Computed values

| Compound | Symmetry | System | Theory | Remark | Result | lab value |
|---|---|---|---|---|---|---|
| Ru2 Si3 W1 Zr3 | #38 | Hf_Zr center (site 1 of 2), 11.1% Hf doping | DFT (PBE) | - | electronic density of states near the Fermi level (within about 0.4 eV) 0.383 states/eV per atom | - |
| CdGeN2 | P3m1 | (11-20) surface, 4.9 Å film | WC | doubtful: it includes the strain energy of another functional's geometry | surface energy σ 1.0 J m-2 | - |
| zinc-blende CdO | - | - | optB88-vdW | - | volume per atom 17 Å3/atom | CdO (Fm-3m): volume = 12.95 Å³/atom (diffraction) |
| Hf1 N2 Zr1 | #2 | W_Zr center, 1 out of 8 | DFT (PBE) | - | electronic density of states near the Fermi level (within about 0.4 eV) 0.327 states/eV per atom | - |
| WTe2 | Pmn21 | neutral W vacancy (site 1 of 2), 24-atom cell | PBE+D3(BJ) | - | electronic density of states near the Fermi level (within about 0.4 eV) 0.447 states/eV per atom | - |
| Hf1 N3 Ti2 | #71 | - | rev-vdW-DF2 | - | electronic density of states near the Fermi level (within about 0.4 eV) 0.405 states/eV per atom | - |
| alpha-Sn | #227 | (001) facet, H-terminated 5.0 Å slab | DFT (PBE) | - | film thickness t between the outermost non-hydrogen atom centers 3.192 Å; minimum interatomic distance excluding H atoms 2.837 Å | - |
| As1 Co2 Ni2 P3 | #25 | - | DFT (PBEsol) | doubtful: the cell and its end members may not have kept one structure | mixing enthalpy with respect to Pmma CoNiAs2 and Pmma CoNiP2 10.66 meV atom⁻¹ | - |
| Nb1 S1 Se1 | #160 | 2D sheet, thickness of 3 layers | DFT (PBE) | doubtful | E_vac − EF 5.9 eV | - |
| ferroelectric orthorhombic ZrO2 | - | (100) facet, 8.0 Å thick | revPBE | - | EA 3.0 eV | ZrO2 (phase not stated): electron affinity = 2.5 eV |
| BaFe2Al9 | P6/mmm | Ni substituting for Fe, 1 in 4 | AM05 | doubtful: it includes the strain energy of another functional's geometry | substitution energy E_sub -0.8 eV | - |
| Al2 As1 In2 Sb3 | #25 | Mg_In center (next to 2 As and 2 Sb), 1 out of 8 | r2SCAN meta-GGA | doubtful: it includes the strain energy of another functional's geometry | substitution energy E_sub 0.1 eV | - |
| Al1 Br4 Cl2 Cs2 In1 | #139 | (100) facet, 11.9 Å thick | MACE-MPA-0 (machine-learned potential) | doubtful: the cell's symmetry or starting geometry may have kept it from a lower structure | surface energy σ 0.1 J m-2 | - |
| Pb3 Sr1 | #221 | - | WC | - | electronic density of states near the Fermi level (within about 0.4 eV) 0.432 states/eV per atom | - |
| epsilon-Ti2N | - | - | DFT (PBE) | - | electronic density of states near the Fermi level (within about 0.2 eV) 0.473 states/eV per atom | - |
| 3R-MoS2 | R3m | sheet, 4 layers | PBE+D3(BJ) | doubtful | E_vac − E_VBM 5.3 eV | MoS2 (2H monolayer, P63/mmc): ionisation energy = 6.02 eV (monolayer, UPS) |